InAuNi$_2$ (P4/mmm, no. 123) | HSE (remark: doubtful: it includes the strain energy of another functional's geometry) | heat of formation: -0.1 eV/atom
B20 CoSi (P2$_1$3, no. 198), ε_[111] = +2%, uniaxial | r²SCAN | lattice constant a: 4.397 Å | ρ$_{calc}$: 6.801 g/cm³ | mean nearest-neighbour (NN) spacing: 2.297 Å | minimum distance from Si to its nearest neighbors: 2.289 Å | longest Si bond length in the first coordination shell: 2.760 Å | average Poisson strain: -0.526 % [experimental value: unstrained CoSi (FeSi type, P213): density = 6.592 g/cm³ (X-ray); unstrained CoSi (cubic, P213): a = 4.43 Å]
MnLaSiN (P4/nmm, no. 129) | rVV10+SOC | net spin moment: 0.3 μ_B/atom
α-MoNiO$_4$, (001)-plane biaxial strain: +1.6% | r²SCAN (remark: doubtful) | hole eff. mass (directional harmonic avg.): 1.430 mₑ
NiSr$_2$F$_6$ (Cmce, no. 64) | PBEsol+DMFT | largest screened d-shell local moment in the paramagnetic phase: 1.932 μB | largest instantaneous d-shell moment m$_{inst}$: 1.949 μB
LiYO$_2$ (P6$_3$/mmc, no. 194) | GW (G0W0 from PBE) | computed smallest direct gap: 4.987 eV
Sr4CuAg3Zn2 (Cm), +2% biaxial strain in the (001) plane, other dimensions held | SG4 | computed band-gap energy: 0.0 eV
RuTiBaO$_6$ (P$\bar{3}$1m, no. 162), pressurized to 4.5 GPa | r2SCAN+rVV10 | computed band-gap energy: 0.0 eV
Th3P4-type U$_3$Sb$_4$, (111)-plane biaxial strain: +0.8% | r²SCAN | maximum site-projected spin moment: 2.246 μB [experimental value: unstrained U3Sb4 (Th3P4 type, I-43d): ordered moment = 2.36 μB (for U, U5-6 sites, net moment along [001])]
Al$_5$Hf$_3$ (Pmmm, no. 47) | r²SCAN | heat of formation: -0.4 eV/atom
C$_4$H$_3$F$_2$N (Pbca, no. 61), pressurized to 3 GPa | vdW-DF3-opt1 | average electron effective mass: 0.65 mₑ
NiPdCo$_4$ (Cm, no. 8) | GGA-PBEsol | density of electronic states g(E) within roughly 0.2 eV on either side of the Fermi level: 1.051 states/eV per atom | DOS spin polarization near E$_F$: -71.79 % | maximum site-projected spin moment: 1.777 μB
wurtzite AlP (P6$_3$mc, no. 186), (0001)-plane biaxial strain: -2.25% | LDA | static k value: 10 [experimental value: unstrained AlP (zincblende, F-43m): static permittivity = 9.8 (298 K)]
MoSi2-type Ti2Pd (I4/mmm), +0.75% shear strain between [100] and [001] | r²SCAN | mean nearest-neighbour (NN) spacing: 2.726 Å | minimum distance from Pd to its nearest neighbors: 2.726 Å | longest Pd bond length in the first coordination shell: 2.743 Å
Ba2ZnWO6 (Fm-3m) | GGA-PBEsol | computed band-gap energy: 2.9 eV
CaZrSeO6 (P312), -1.6% biaxial strain in the (11-20) plane | PET-OMAD-S+D3(BJ) (machine-learned potential) | mean atomic volume: 12 Å3/atom
COS (R3m, no. 160), pressurized to 0.5 GPa | HSE06+D3 | lattice constant a: 6.149 Å | unit-cell edge length c: 5.797 Å | ρ$_{calc}$: 1.577 g/cm³ | mean nearest-neighbour (NN) spacing: 1.290 Å | minimum distance from C to its nearest neighbors: 1.161 Å | longest C bond length in the first coordination shell: 1.161 Å [experimental value: COS (F0_2, R3m) at ambient pressure: a = 6.21, c = 5.87 Å (below 135 K)]
Ni$_3$FeS$_4$ (P$\bar{4}$3m, no. 215), (001)-plane biaxial strain: +2% | r²SCAN | density of electronic states g(E) within roughly 0.2 eV on either side of the Fermi level: 0.513 states/eV per atom | DOS spin polarization near E$_F$: 53.23 % | maximum site-projected spin moment: 2.004 μB
Ru2Ge3 (R-3c), +0.5% biaxial strain in the (10-10) plane | r²SCAN | mean atomic volume: 17 Å3/atom [experimental value: unstrained Ru2Ge3 (Pbcn): volume = 15.11 Å³/atom (diffraction)]
Zn$_6$CdSe$_7$ (R3m, no. 160), (0001)-plane biaxial strain: -0.75% | PET-OMat-S (machine-learned potential) | strain energy: 0.946 meV/atom | avg. in-plane stress (+ = tension): -0.834 GPa
InCuHf (P$\bar{6}$2m, no. 189), (0001)-plane biaxial strain: +1.5% | r²SCAN | density of electronic states g(E) within roughly 0.2 eV on either side of the Fermi level: 0.373 states/eV per atom | strain energy: 4.420 meV/atom | avg. in-plane stress (+ = tension): 2.317 GPa
CuPtWNb (Pmm2, no. 25) | GGA-PBEsol | heat of formation: -0.1 eV/atom
Mg$_5$STe$_4$ (Imm2, no. 44) | r²SCAN | hole eff. mass (directional harmonic avg.): 0.616 mₑ
Sb2TeSeS (C2/m) | PET-OMat-S+D3(BJ) (machine-learned potential) | mean atomic volume: 27 Å3/atom